Computed values

PdNi2 [Immm], +0.75% uniaxial strain along [001]
functional: PBE
DOS near EF (about ±0.2 eV): 1.695 states/eV per atom
average Fermi velocity: 2.321 10⁵ m/s
spin polarization around the Fermi energy: -82.47 %
maximum spin magnetic moment on a single atom: 0.807 μ_B
strain energy per atom: 0.283 meV/atom

RhGe [Pm-3m, no. 221]
functional: r2SCAN
formation energy per atom: -0.25 eV per atom
experiment: RhGe (Pnma): formation enthalpy -110 kJ/mol, or -0.59 eV per atom (by direct synthesis calorimetry)